Calculated properties

Formula & Space group & System & Method & Remark & Result & lab value \\
\hline
Ba5In & P4/mmm & - & TPSS & doubtful: it includes the strain energy of another functional's geometry & ΔH$_{f}$ -0.13 eV per atom & - \\
PbZrN$_{2}$ & R$\bar{3}$m & - & RPA@r2SCAN & - & ΔH$_{f}$ -0.67 eV per atom & - \\
hexagonal GaS & - & +1.5% uniaxial strain along [11-20], other dimensions held & r2SCAN+D4 & - & harmonic mean of the directional hole effective masses 0.555 m0 & - \\
ordered TiSi$_{0.5}$Ge$_{0.5}$ & Pmmm & - & PBEsol & - & lowest q = 0 optical phonon frequency ν$_{opt}$ (minus sign if imaginary) 89.39 cm⁻¹ & - \\
O & P42/mnm & - & LDA & - & largest local spin magnetic moment μ$_{spin}$ 0.621 μB & - \\
VMoS2Se2 & R3m & -0.8% biaxial strain in the (0001) plane & r2SCAN+D3(BJ) & - & lattice parameter a 3.217 angstrom; unit cell dimension c 37.53 angstrom; calculated density 5.465 g/cm³; mean distance to the closest neighbouring atom 2.413 angstrom; shortest center-to-vertex distance in the S coordination polyhedron 2.341 angstrom; largest S–ligand distance in the first coordination shell 2.400 angstrom & - \\
Cu$_{4}$Zn$_{3}$ & Immm & at 5 GPa & AM05 & - & density of states N(E) averaged over approximately E$_{F}$ ± 0.2 eV 0.258 states/eV per atom & - \\
RuAl$_{3}$ & P6$_{3}$/mmc & +1% biaxial strain in the (11-20) plane & PBEsol & - & mean atomic volume 15.4 Å^3/atom & - \\
Rb2GeSe2O8 & R-3m & - & OFR2 & - & harmonic mean of the directional hole effective masses 2.424 m0 & - \\
tetragonal SrZrO3 & I4/mcm & - & MACE-MPA-0 (machine-learned potential) & - & mean atomic volume 14.4 Å^3/atom & SrZrO3 (Pnma): volume = 13.79 Å³/atom (diffraction) \\
AlSiGe$_{2}$C$_{3}$N & Pm & - & r2SCAN+D3(BJ)-ATM & - & mean atomic volume 11.1 Å^3/atom & - \\
LiUO3 & R-3c & - & r2SCAN & - & ΔH$_{f}$ -3.19 eV per atom & LiUO3 (R3c): formation enthalpy = -1522.3 kJ/mol (298.15 K) \\